DFT results

Q: What does DD-RSH-CAM with spin-orbit coupling give for monoclinic strontium aluminate (r2SCAN-optimized structure)?
A: The computed minimum vertical gap between the valence and conduction bands is 8.38 eV.
When SrAl2O4 (P21) is measured, the band gap is 6.5 eV.

Task: estimate the vdW-DF2 result for cesium tin(IV) iodide double perovskite.
Answer: volume 48.8 A^3/atom
Measurements on it find a volume of 43.67 Å³/atom (293 K, diffraction).

Q: What does revPBE give for rock-salt calcium telluride?
A: The bulk modulus B0 is 34 GPa.
Experiment gives it a bulk modulus of 42 GPa (powder).

Task: estimate the vdW-DF3-opt2 result for CsCl-type TmZn.
Answer: bulk modulus B0 70 GPa
In experiments on it, the bulk modulus is 70.7 GPa (300 K).